formula  space group  case  functional  remark  result  measured
zinc blende germanium carbide  F4̄3m  (001) in-plane biaxial strain of +3%  PET-OMat-S (machine-learned potential)  -  elastic strain energy 21.09 meV/atom; mean in-plane stress σ∥ (positive = tensile) 8.895 GPa  -
In₂Ga₂SSe₃  P3m1  -  HSE06@PBE  -  calculated direct gap Eg,dir 1.228 eV  -
TaW₃S₂Se₆  Pm  -  r²SCAN+rVV10  doubtful: it includes the strain energy of another functional's geometry  formation enthalpy -0.74 eV/atom  -
Mg₃ZnO₄  P4/mmm  -  optB86b-vdW  -  arithmetic mean of the Voigt and Reuss shear moduli 110.7 GPa; polycrystalline Young's modulus (Hill) 271.1 GPa; energy per atom referenced to the Cmmm structure 1.41 meV/atom  -
Sn2Si3Ge5  I-4m2  -1.6% uniaxial strain along [110]  GFN1-xTB (tight binding)  -  elastic strain energy 1.280 meV/atom; σ (uniaxial, tension positive) -1.017 GPa  -
Nb₂AsP  Cm  ε_[100] = -3%, uniaxial  r²SCAN  -  unit-cell edge length a 11.73 Å; b 3.412 Å; c lattice constant 10.29 Å; ρ 7.344 g/cc; avg. NN distance rNN 2.544 Å; shortest Nb–X distance (X in the first shell) 2.493 Å  -
Cd₇S₅Se₂  I4̄m2  -  PET-OMAD-S (machine-learned potential)  -  arithmetic mean of the Voigt and Reuss shear moduli 15.64 GPa; polycrystalline Young's modulus (Hill) 43.02 GPa; C11 84.43 GPa; C12 36.73 GPa; C13 51.33 GPa; C33 68.45 GPa  -
CdHg₂ZnTe₄  Pmm2  ε_[001] = -1.2%, uniaxial  Stillinger-Weber (force field)  -  elastic strain energy 0.521 meV/atom; σ (uniaxial, tension positive) -0.428 GPa  -
KBiHf₂O₆  Amm2  under 8 GPa pressure  GGA-PBEsol  -  unit-cell edge length a 8.119 Å; b 5.670 Å; c lattice constant 5.764 Å; ρ 8.775 g/cc; avg. NN distance rNN 2.105 Å  -
CsRbSc₂Se₄  C2/m  -  GGA-PBE  doubtful  conduction-band effective mass 0.66 m_0  -
Hg₂TeS  R3̄m  -  GGA-PBEsol  doubtful  ⟨vF⟩ 7.787 10⁵ m/s  -
defect chalcopyrite CdGa2Se4  I-4  -2% biaxial strain in the (001) plane  PET-OMat-S+D3(BJ) (machine-learned potential)  -  cell volume per atom 25.1 Å3/atom  unstrained CdGa2Se4 (I-4): volume = 25.28 Å³/atom (diffraction)
VSn3S8  P2/m  -2.4% uniaxial strain along [010]  r²SCAN  -  net magnetization 0.08 Bohr magnetons per atom  -
WMoN₂  P3̄m1  -  GGA-PBEsol  doubtful: it includes the strain energy of another functional's geometry  energy difference ΔE with respect to the Cm ordered configuration 9.485 meV/atom  -
Bi2RuAlO6  P4/mmm  on the lattice of Bi2RuFeO6  GGA-PBEsol  -  avg. NN distance rNN 2.083 Å; average distance from the Al site to its 6 nearest neighbors 1.917 Å  -
18R-zinc sulphide  -  -  LAK  doubtful: it includes the strain energy of another functional's geometry  formation enthalpy -1.10 eV/atom  ZnS (zincblende, F-43m): formation enthalpy = -206 kJ/mol (298.15 K)
ScBN₂  P6̄m2  in the unit cell of AlBN₂  rev-vdW-DF2  -  avg. NN distance rNN 1.660 Å; average distance from the Sc site to its 3 nearest neighbors 1.660 Å  -
Al₂NP  P3m1  (0001) in-plane biaxial strain of -4.5%  r²SCAN  -  cell volume per atom 13.9 Å3/atom  -
L12 Pt3In  Pm-3m  -  GGA-PBEsol  without LO-TO splitting  highest phonon wavenumber at q = 0 (without LO–TO splitting) 187 cm^-1  -
rock salt indium(III) nitride  Fm3̄m  in the unit cell of HfN  optB88-vdW  -  Poisson's ratio (Voigt–Reuss–Hill average) 0.291; longitudinal wave velocity of the polycrystalline aggregate 7.232 km/s; shear sound speed (polycrystalline) 3.927 km/s; ΘD (elastic) 577.6 K  unstrained InN (wurtzite, P63mc): Debye temperature = 660 K (calorimetric, calorimetry)
ε-tungsten semicarbide  -  -  r²SCAN  -  cell volume per atom 12.5 Å3/atom  -
YInAl₂O₆  R32  (0001) in-plane biaxial strain of -2%  GGA-PBE  -  (0001) out-of-plane strain 1.107 %  -
TaMoCo₆  P4/mmm  (001) in-plane biaxial strain of +1.5%  GGA-PBE  -  cell volume per atom 11.9 Å3/atom  -
WPt  P4/mmm  -  GGA-PBEsol  without LO-TO splitting  highest phonon wavenumber at q = 0 (without LO–TO splitting) 167 cm^-1  -
beta′-AgZn  Pm-3m  -  GGA-PBEsol  -  DOS near EF (about ±0.2 eV) 0.236 states/eV per atom; ⟨vF⟩ 15.13 10⁵ m/s; arithmetic mean of the Voigt and Reuss shear moduli 24.89 GPa; polycrystalline Young's modulus (Hill) 69.62 GPa; C11 119.2 GPa; C12 112.0 GPa  C11 = 101.9 GPa (ultrasonic pulse-echo data of Matsuo 1980)
KYSn₂O₆  Amm2  under 2.5 GPa pressure  GGA-PBEsol  -  conduction-band effective mass 0.24 m_0  -
HfTiN₂  P6̄m2  -  GGA-PBE  -  lowest zone-center optical phonon frequency (negative if imaginary) 178.3 cm^-1  -
ScGa₂AlO₆  R3  (0001) in-plane biaxial strain of -1.5%  MS2  -  conduction-band effective mass 0.37 m_0  -
α′-Ag₃In  Pm3̄m  -  DFT-LDA  -  cell volume per atom 17.2 Å3/atom  volume = 17.79 Å³/atom (diffraction)
AsPTe3  C2/m  -  PET-OMAD-S+D3(BJ) (machine-learned potential)  -  bulk modulus K 45 GPa  -
Hf5Zr2N7  C2/m  at 6 GPa  GGA-PBE  -  largest Hf–ligand distance in the first coordination shell 2.269 Å; relative change in volume ΔV/V0 -2.154 %  -
zinc-blende GaAs  F-43m  -  PBEsol+D3(BJ)  -  calculated band-gap energy 0.34 eV  band gap = 1.4 eV (300 K)